DFT results

LDA gives Bi1 Pb1(001) surface [Fm-3m] (16.0 Å film) a work function of 4.49 eV.
PBEsol predicts that B2 RuTi(110) surface (13.1 Å film) has a work function of 4.52 eV.
PBEsol predicts that Ge2 Ni1 Ru1(001) surface [P21/m] (12.6 Å film) has a work function of 4.57 eV.
r2SCAN+rVV10 gives ordered W0.5Mo0.5Si(10-10) surface [P-3m1] (5.4 Å film) a work function of 4.67 eV.
PBE predicts that WC-type MoN(11-20) surface (5.7 Å film) has a work function of 4.35 eV. When MoN (phase not stated) is measured, the work function is 5.33 eV (capacitor top electrode material).
PBEsol+SOC predicts that C3 Nb2 Ta1(001) surface [I4/mmm] (13.4 Å film) has a work function of 3.69 eV.
LDA gives a (101)-oriented slab of Ag1 In2 (about 9 Å thick, with Au for the outermost In) a work function of 4.24 eV.
r2SCAN predicts that Ag2 Cu1 Sb1(010) surface [Pmn21] (10.3 Å film) has a work function of 4.52 eV.
PBE predicts that a (010)-oriented slab of Ga1 Si1 Ti2 (about 10 Å thick (on the ordered crystal's own axes), with Ge for the outermost Ga) has a work function of 4.06 eV.
PBEsol gives N3 Ti1 Zr2(001) surface [I4/mmm] (13.5 Å film) a work function of 2.30 eV.
optB88-vdW gives Ga4 Ti2 Y1(101) surface [I4/mmm] (4.2 Å film) a work function of 4.30 eV.
PBE gives ordered Zr0.25Ti0.75N(010) surface [C2/m] (7.7 Å film) a work function of 2.93 eV.
PBEsol predicts that the (100) surface of NbP [I41md] (10.0 Å film) has a work function of 4.61 eV.
PW91 predicts that Pt1 Si1 Ti1(001) surface [Pnma] (3.7 Å film) has a work function of 3.62 eV.
PBEsol predicts that Co2 Fe3(010) surface [Fmmm] (5.9 Å film) has a work function of 5.00 eV.
LDA predicts that a (001)-oriented slab of B1 Nb1 (about 8 Å thick, with V for the outermost Nb) has a work function of 4.25 eV.
WC predicts that Ba1 Ga2 Li2(100) surface [I4/mmm] (9.9 Å film) has a work function of 2.23 eV.
PBEsol gives ε-FeSi-type NiSi(110) surface (9.5 Å film) a work function of 4.78 eV. Experiment gives NiSi (Pnma) a work function of 4.82 eV.
WC gives Ge1 Si1 Ti1(001) surface [C2/c] (10.8 Å film) a work function of 4.00 eV.
r2SCAN+D3(BJ)-ATM gives a 2D sheet of 2H-TaS2 (2 layers) a work function of 6.08 eV. Experimentally, TaS2 (P63/mmc) has a work function of 5.6 eV.
PBE predicts that Re1 Ta1(100) surface [Cmmm] (6.3 Å film) has a work function of 4.02 eV.
PBEsol predicts that a (100)-oriented slab of Cu1 Ni1 (about 8 Å thick ({111} on the underlying cubic axes), with Pd for the outermost Cu) has a work function of 5.29 eV.
PBE predicts that Mo1 W2(110) surface [Cmme] (6.4 Å film) has a work function of 4.27 eV.
PBE predicts that an iodine substitutional on tellurium (I(Te)) (next to 3 Bi and 3 Sn) in a sheet of Bi1 Sb1 Sn1 Te4 (1 in 16) has a work function of 4.11 eV.
PBE+D3(BJ) predicts that a sheet of ReWS4 [Pm] (1 layer) has a work function of 4.34 eV.
PBE predicts that a sheet of BiSbTa2Se8 has a work function of 5.51 eV.
r2SCAN+D3(BJ)-ATM predicts that B1 P1(11-20) surface [R-3m] (4.8 Å film) has a work function of 5.57 eV.
PBE predicts that Al1 Mo1 Ti2(110) surface [Fm-3m] (4.4 Å film) has a work function of 4.19 eV.
r2SCAN predicts that Ag1 Co1(10-10) surface [R-3m] (4.7 Å film) has a work function of 4.49 eV.
LDA gives Au2 Ir1 Pt1(11-20) surface [P-6m2] (5.5 Å film) a work function of 5.58 eV.
PBEsol predicts that Mo1 Ni1 P2(11-20) surface [P63/mmc] (6.6 Å film) has a work function of 4.86 eV.
PBE gives r-TiAl2(001) surface (6.1 Å film) a work function of 4.22 eV.